Simulation summary

Crystal & Symmetry & Case & Theory & Remark & Result & expt. \\
\hline
51R-silicon carbide & - & - & MACE-MPA-0 (machine-learned potential) & - & volume 10.6 Å³ per atom & volume = 10.34 Å³/atom (51-layer polytype, diffraction) \\
AuNi & P4/mmm & - & PBE & - & density of states within about 0.2 eV of the Fermi level 1.315 states/eV per atom; spin polarisation near the Fermi level -66.71 %; shear modulus (Hill average) 29.54 GPa; Young's modulus (Hill average) 83.48 GPa; elastic constant C11 172.8 GPa; elastic constant C12 151.4 GPa & AuNi (alloy, Fm-3m): Young's modulus = 101 GPa (compression test) \\
AsSbSeTe2 & R3m & - & PBE0@PBE & doubtful: the step to a band edge, which was taken from another method's bands, may not hold here & computed band gap 0.56 eV & - \\
MoOS & F-43m & - & r2SCAN & - & largest spin moment on one atom 1.764 μB & - \\
Ba2ZrVO6 & P4/mmm & - & PBE & - & formation energy -2.98 eV per atom & - \\
BiSbSe$_{3}$ & Cc & ε$_{biax}$ = -1% in the (100) plane & PET-OMAD-S (machine-learned potential) & doubtful: it relaxed to a cell whose proportions differ from the given one's by over 8% & energy relative to the unstrained cell 0.978 meV/atom; mean in-plane stress, positive in tension -0.602 GPa & - \\
ScNbSn$_{2}$F$_{6}$ & Amm2 & - & rVV10 & - & formation energy -2.37 eV per atom & - \\
ZrNbN$_{2}$ & P-6m2 & ε$_{biax}$ = -3% in the (0001) plane & PBE & - & lattice constant a 2.978 Å; lattice constant c 5.656 Å; density 8.109 g/cm³; mean distance to the nearest neighbour 2.207 Å; shortest distance from Nb to its first shell of neighbours 2.186 Å; longest distance from Nb to its first shell of neighbours 2.186 Å & - \\
In$_{2}$AlAs$_{3}$ & P3m1 & - & PBE+D3 & doubtful: the gap is so narrow that the bands may be crossed or inverted & computed band gap 0.14 eV & - \\
NaLiBa$_{2}$As$_{2}$ & P-62m & - & PET-OMat-S (machine-learned potential) & - & formation energy -0.89 eV per atom & - \\
AuCuSn$_{2}$ & P3m1 & -2% axial strain in the [0001] direction & r2SCAN & - & mean transverse strain 0.552 % & - \\
V$_{4}$GaAlB$_{4}$ & Cmmm & lattice parameters set to Mn$_{4}$GaAlB$_{4}$ values & WC & - & computed band gap 0.00 eV & - \\
hexagonal gadolinium(III) oxide & - & - & PBEsol+U & - & largest spin moment on one atom 6.848 μB & - \\
Rb2YTe2F & Cmmm & - & PBEsol & - & formation energy -1.58 eV per atom & - \\
Pb$_{2}$Cd$_{2}$Se$_{2}$TeS & P4/mmm & - & PBEsol & - & density of states within about 0.2 eV of the Fermi level 0.185 states/eV per atom & - \\
WTaNbMo$_{3}$ & Cmm2 & - & PBE & - & density of states within about 0.2 eV of the Fermi level 0.507 states/eV per atom & - \\